DFT-PBEsol gives RbBiO2 (R-3m) a bulk modulus of 74 GPa.

MACE-MPA-0 (machine-learned potential) predicts that Te (Pm-3m, #221) has a bulk modulus of 42 GPa. Experiment gives Te (hexagonal, P3121) a bulk modulus of 23.02 GPa.

r2SCAN+rVV10 gives 2H-WS2 (P63/mmc) a bulk modulus of 62 GPa. In experiments on it, the bulk modulus is 61 GPa.

GFN1-xTB (tight binding) gives Sn3Ge8C (Pm, #6) a bulk modulus of 73 GPa.

PET-OMat-S (machine-learned potential) gives TiWRuPt (P4mm) a bulk modulus of 208 GPa.

GFN1-xTB (tight binding) predicts that ordered Si0.5Ge0.5 (P63/mmc, #194) has a bulk modulus of 105 GPa.

DFT-PBEsol predicts that orthorhombic FeTe2 has a bulk modulus of 111 GPa.

PET-OMat-S (machine-learned potential) gives Ta3W (P4/mmm, #123) a bulk modulus of 207 GPa.

DFT (LDA) predicts that beta-AlCo (remark: doubtful) has a bulk modulus of 208 GPa. As measured, it has a bulk modulus of 162 GPa (CsCl type).

MACE-MPA-0 (machine-learned potential) gives ordered Ge0.875Sn0.125 (P3m1, #156) a bulk modulus of 67 GPa.

DFT-PBEsol predicts that cubic NbC has a bulk modulus of 322 GPa. Experimentally, it has a bulk modulus of 281 GPa (powder, synchrotron X-ray diffraction in a diamond anvil cell to 38 GPa).

SevenNet-l3i5 (machine-learned potential) gives Ni2PdFe2Mn (Cm, #8) a bulk modulus of 142 GPa.

MACE-MPA-0 (machine-learned potential) gives KInP2O7 (C2) a bulk modulus of 26 GPa.

PET-OMat-S+D3(BJ) (machine-learned potential) gives ordered In0.25Ga0.5Al0.25Te (P3m1, #156) a bulk modulus of 27 GPa.

DFT-PBE predicts that InTiO3 (Pm-3m) has a bulk modulus of 173 GPa.

GFN1-xTB (tight binding) predicts that WNbSSe3 (P3m1, #156) has a bulk modulus of 53 GPa.

MACE-MPA-0+D3(BJ) (machine-learned potential) predicts that GaYN2 (P-4m2, #115) has a bulk modulus of 117 GPa.

PET-OMat-S (machine-learned potential) predicts that MnMgSe2 (P-4m2, #115) has a bulk modulus of 46 GPa.

RPBE predicts that cubic perovskite ZrSrO3 has a bulk modulus of 143 GPa. In the lab, ZrSrO3 (Pnma) shows a bulk modulus of 157 GPa (powder, quoted from McKnight et al. and Knight and Bull).

SevenNet-0 (machine-learned potential) gives ZnMnNa2Sb2 (P-4m2, #115) a bulk modulus of 24 GPa.

PET-OMat-S (machine-learned potential) gives Al9HfTaTi (Fmm2, #42) a bulk modulus of 114 GPa.

MACE-MPA-0 (machine-learned potential) gives TaCoCr (P3m1) a bulk modulus of 190 GPa.

PET-OMat-S (machine-learned potential) gives CrLi3S4 (P-43m, #215) a bulk modulus of 12 GPa.

DFT-PBEsol predicts that GaY3N4 (Cmmm, #65) has a bulk modulus of 164 GPa.